With DFT (PBEsol), we obtain for Cd2Zr (I4/mmm, no. 139) (-3% isotropic strain within the (001) plane) an εzz (z normal to the (001) plane) of 4.229 %.

Calculations on Al4CuNiW2 (P4/mmm, no. 123) (-0.8% isotropic strain within the (001) plane) with DFT (PBEsol) yield an εzz (z normal to the (001) plane) of 1.058 %.

Calculations on fluorite-type Ga2Au with DFT (PBEsol) yield an elastic stiffness c44 of 26.24 GPa, a ν (Hill average) of 0.399, a polycrystalline longitudinal elastic wave velocity vl of 3.364 km s⁻¹, a transverse wave speed cT in a polycrystalline solid of 1.378 km s⁻¹ and a Debye temperature from elastic wave velocities of 174.8 K. When Ga2Au (Fm-3m) is measured, the Debye temperature is 192 K (calorimetric, specific heat at 1.4-4.2 K).

With revTPSS, we obtain for Ta3VTe8 (P3m1) a N(E) within ~0.4 eV of EF of 0.664 states/eV per atom, a spin polarization around the Fermi energy of -5.56 % and a largest local spin magnetic moment μ_spin of 0.863 μB.

Calculations on AlGa2N3 (P3m1, no. 156) (-1.6% isotropic strain within the (10-10) plane) with PET-MAD-S 1.6 (machine-learned potential) yield a strain energy Es of 7.040 meV atom⁻¹ and an average in-plane stress (tensile positive) of -6.525 GPa.

Calculations on pyrochlore Ti2Bi2O7 with DFT (PBEsol) yield a calculated band gap of 2.64 eV. When it is measured, the band gap is 2.9 eV (powder).

Calculations on Ta2O5 (Pmm2, no. 25) with DFT (PBE) yield a conduction-band effective mass of 0.58 mₑ.

Calculations on MgCdZn2Si2O8 (C2) (-0.5% biaxial strain in the (010) plane) with SCAN yield a conduction-band effective mass of 0.36 mₑ.

Calculations on Ti2CN (P4/mmm, no. 123) (+3% isotropic strain within the (001) plane) with MACE-MPA-0 (machine-learned potential) yield a strain energy Es of 34.94 meV atom⁻¹ and an average in-plane stress (tensile positive) of 17.53 GPa.

Calculations on fcc Ta with DFT (PBE) yield a N(E) within ~0.2 eV of EF of 1.192 states/eV per atom and an average Fermi velocity of 5.727 10⁵ m/s.

With DFT (PBE), we obtain for NaLaTi2O6 (P4/mmm) (on the lattice of NaLaZr2O6) (remark: doubtful) a hole effective mass (harmonic mean over directions) of 1.648 mₑ.

With hybrid DFT (HSE06), we obtain for ordered Ga0.5Al0.5As0.75Sb0.25 (Pm, no. 6) a calculated Eg^dir of 1.380 eV.